Simulation summary

crystal  symmetry  case  experiment  theory  remark  result
C2GeTi3  P63/mmc  +1.6% biaxial strain parallel to (0001)  -  AM05  -  DOS within ~0.4 eV of EF 0.326 states/eV per atom
Au4Ag3  I4/mmm  -  -  r2SCAN meta-GGA  -  a-axis length 2.916 Å; c-axis length 28.67 Å; calculated density 15.14 g/cm3; mean nearest-neighbour distance 2.897 Å
B19 PtTi  Pmma  +2% biaxial strain parallel to (001)  -  GGA-PBEsol  -  DOS within ~0.2 eV of EF 1.063 states/eV per atom; average electron speed at the Fermi level 3.237 10⁵ m/s; E(ε) − E(0) 14.64 meV atom⁻¹; average in-plane stress (tensile positive) 7.236 GPa
AlB4N5  I-4m2  -  -  GGA-PBEsol  -  electron effective mass m* 0.50 m_0
FH3K4  I4/mmm  -  -  SevenNet-0 (machine-learned potential)  -  lowest optical phonon frequency at Γ (imaginary shown as negative) 82.93 cm^-1
CGeSi2  P63mc  -  -  GGA-PBEsol  -  DOS within ~0.2 eV of EF 0.210 states/eV per atom
Ag2Br3ClCsTl  P1  -  -  HSE06 hybrid DFT  -  average volume per atom 38 Å^3/atom
Au2SnTe3  Cmc21  -  -  r2SCAN+rVV10  doubtful: the cells may differ in a second way, such as a distortion that only some of them made, so their differences needn't come from the stated change  heat of formation 0.0 eV/atom
N2OSr3Zn  P4/mmm  -  -  GGA-PBEsol  -  heat of formation -1.3 eV/atom
MgRhZr2  P4mm  -  -  GGA-PBEsol  -  incompressibility 99 GPa
SrRhP  P-6m2  -  -  HISS  -  DOS within ~0.2 eV of EF 0.653 states/eV per atom
AlCsSe3  Cc  -  -  r2SCAN meta-GGA  -  calculated electronic band gap 2.1 eV
SnGeSi6  Pmm2  at 4 GPa  -  HSE06 hybrid DFT  -  lowest optical phonon frequency at Γ (imaginary shown as negative) 74.01 cm^-1
Ag2CsF6Rh  R-3  +1.6% [11-20] uniaxial strain  -  PET-OMat-S (machine-learned potential)  -  E(ε) − E(0) 0.437 meV atom⁻¹; axial stress under uniaxial loading (tensile positive) 0.475 GPa
Pb2SnSrTe4  P4/mmm  -  -  mBEEF  -  heat of formation -0.7 eV/atom
FePd3  P4/mmm  -  FePd3 (Pm-3m): saturation moment per atom 1.09 μB (experimental moment per formula unit)  r2SCAN-L  -  net magnetization 0.0 μ_B/atom
Au2RhZr  P4/mmm  -  -  SCAN  -  DOS within ~0.2 eV of EF 0.848 states/eV per atom; average electron speed at the Fermi level 2.883 10⁵ m/s
Al3Ga3InP4Sb3  Cm  -1.5% biaxial strain parallel to (001)  -  HSE06 hybrid DFT  -  maximum distance from Ga to its first-shell neighbors 2.626 Å; out-of-plane strain ε⊥ for the (001) orientation 1.140 %
AlBN2  P3m1  +0.5% biaxial strain parallel to (0001)  -  DFT-LDA  -  E(ε) − E(0) 0.729 meV atom⁻¹; average in-plane stress (tensile positive) 2.894 GPa
CuPd2Sn  Fm-3m  -  -  DFT-LDA  -  DOS within ~0.2 eV of EF 0.374 states/eV per atom; average electron speed at the Fermi level 9.306 10⁵ m/s
ordered Mg0.8Cd0.2Te  R3m  -  -  GGA-PBEsol  -  electron effective mass m* 0.14 m_0
GaAl2N3  P4/nmm  -  GaAl2N3 (alloy, P63mc): band gap 4.87 eV (film, optical transmittance and reflectance)  DD-RSH-CAM  -  calculated electronic band gap 4.5 eV
CaCu2GeTe4  I-42m  -  -  HSE06 hybrid DFT  -  a-axis length 6.563 Å; c-axis length 11.38 Å; calculated density 5.082 g/cm3; mean nearest-neighbour distance 2.668 Å; minimum distance from Ge to its nearest neighbors 2.599 Å; maximum distance from Ge to its first-shell neighbors 2.599 Å
calcium silicofluoride  Fm-3m  -  -  r2SCAN meta-GGA  -  average volume per atom 15 Å^3/atom
MgZrRu4  F-43m  -  -  MACE-MPA-0 (machine-learned potential)  -  average volume per atom 16 Å^3/atom
BeLi2Si  F-43m  -  -  GGA-PBEsol  -  electron effective mass m* 0.43 m_0
BrIO2Y2  C2/m  -  -  HSE06+D3(BJ)  -  electron effective mass m* 1.00 m_0
Ga3Ge2O14SbSr3  P321  +1.5% biaxial strain parallel to (0001)  -  r2SCAN meta-GGA  -  out-of-plane strain ε⊥ for the (0001) orientation -1.138 %
Bi2In2OS5  P1  -1.5% biaxial strain parallel to (010)  -  GGA-PBEsol  -  lowest optical phonon frequency at Γ (imaginary shown as negative) 43.12 cm^-1; direction-averaged optical dielectric constant 10.58; zero-frequency electronic refractive index (directional average) 3.253
Ca2InCuP2  P-6m2  -  -  r2SCAN meta-GGA  -  average volume per atom 22 Å^3/atom
LaPdZn2  R3m  -  -  HSE06 hybrid DFT  -  average volume per atom 22 Å^3/atom
BIn3N2P2  P-4m2  -  -  r2SCAN meta-GGA  -  average volume per atom 17 Å^3/atom